Computed values

Compound & Space group & System & Functional & Remark & Result & expt. \\
\hline
CdRhF6 & #148 & - & r2SCAN & - & F2 release energy 2.69 eV per molecule; weight fraction released as F2 in the first step 5.8 % & - \\
Rb2CuAuF8 & Fmmm & - & r2SCAN & - & magnetization M 0.00 Bohr magnetons per atom & - \\
BiMoI4Br2 & #5 & - & r2SCAN+rVV10 & - & energy relative to the most stable decomposition products 77 meV atom⁻¹ & - \\
BiCuTeBr2 & #160 & - & an optimally tuned hybrid (PBE-based) & - & short-range HFX fraction αSR (tuned) 30.5 %; mean-square spread of the Wannier orbital chosen for optimal tuning 0.53 Å² & - \\
KCoO2 & #152 & - & r2SCAN linear response & - & energy width of the spin-wave dispersion from a linear-response (LR) calculation 138 meV; linear-response Curie–Weiss temperature ΘCW -850 K; magnon velocity from linear response 43.3 km/s & - \\
Mn5IrSn2 & #123 & - & r2SCAN & - & magnetization M 0.00 Bohr magnetons per atom & - \\
SrPdPF & #129 & - & PBE & - & average volume per atom 18.6 Å^3/atom & - \\
Ba2LuFe3O8 & #123 & - & r2SCAN+U & - & average volume per atom 12.9 Å^3/atom & - \\
Fe3Sn & Pm-3m & - & r2SCAN & - & formation energy from the elements 0.09 eV atom⁻¹ & - \\
NaOsO3 & #167 & - & r2SCAN linear response & - & energy width of the spin-wave dispersion from a linear-response (LR) calculation 241 meV; linear-response Curie–Weiss temperature ΘCW -624 K; magnon velocity from linear response 84.1 km/s & - \\
Lu3BiO3 & #44 & - & r2SCAN & - & formation energy from the elements -2.85 eV atom⁻¹ & - \\
Mn4Co2GaGe & #5 & - & r2SCAN & - & theoretical electronic band gap 0.00 eV & - \\
Rb2KRhF6 & #225 & - & r2SCAN & - & magnetization M 0.00 Bohr magnetons per atom & - \\
Mg3ZnS4 & #186 & - & r2SCANh & - & theoretical electronic band gap 4.22 eV & - \\
TiTaGaC & #160 & - & r2SCAN & - & shear modulus μ 102 GPa; E 257 GPa & - \\
ZrTiF6 & #225 & - & r2SCAN & - & average volume per atom 17.3 Å^3/atom & volume 17.29 Å³/atom (diffraction) \\
VMnSi4 & #123 & no spin & r2SCAN & - & formation energy from the elements -0.29 eV atom⁻¹ & - \\
BaGaGe5 & #5 & - & PBEsol & - & density 5.53 g/cm^3; density of states at the Fermi level 0.22 per eV per atom & - \\
Sr4Mn7As6Se2 & #8 & - & r2SCAN+rVV10 & the magnetic order is undecided & largest site-resolved magnetic moment 4.16 μB; magnetic polarization J 0.00 T; ferromagnetic stabilization energy relative to the lowest competing magnetic order -283 meV per magnetic atom & - \\
Zr3Te3SeS & #166 & - & r2SCAN+rVV10 & - & average volume per atom 26.1 Å^3/atom & - \\
LiMn2HF4 & #141 & - & r2SCAN+U & - & theoretical electronic band gap 3.90 eV & - \\
Tl2HgSnTe4 & #121 & - & r2SCAN & - & density 7.58 g/cm^3; energy relative to the most stable decomposition products -6 meV atom⁻¹; cohesive energy 2.42 eV atom⁻¹ & - \\
ZnHfTeO6 & P321 & - & r2SCANh & - & formation energy from the elements -2.11 eV atom⁻¹ & - \\
ThZn4 & #139 & - & PBE & - & magnetization M 0.00 Bohr magnetons per atom & - \\
Ba3Co3O8 & P21/m & - & r2SCAN+U & - & formation energy from the elements -2.00 eV atom⁻¹ & - \\
NaLaTe2 & Fd-3m & - & PBE & - & magnetization M 0.00 Bohr magnetons per atom & - \\
YCrSe3 & #62 & - & r2SCAN & - & density 5.69 g/cm^3; cohesive energy 4.51 eV atom⁻¹ & - \\
Ni3O4 & #12 & - & r2SCAN & - & average volume per atom 9.9 Å^3/atom & - \\
perovskite CaTcO3 & - & - & r2SCAN & - & density 5.33 g/cm^3; cohesive energy 5.81 eV atom⁻¹ & - \\
Sc2AlCrO6 & #146 & - & r2SCAN+U & - & theoretical electronic band gap 3.54 eV & - \\
Cr3WO5N & #1 & - & r2SCAN+U & - & largest site-resolved magnetic moment 2.44 μB; magnetic polarization J 0.00 T; ferromagnetic stabilization energy relative to the lowest competing magnetic order -46 meV per magnetic atom & - \\
CoSnWO6 & P42nm & - & r2SCAN+U & - & average volume per atom 11.4 Å^3/atom & - \\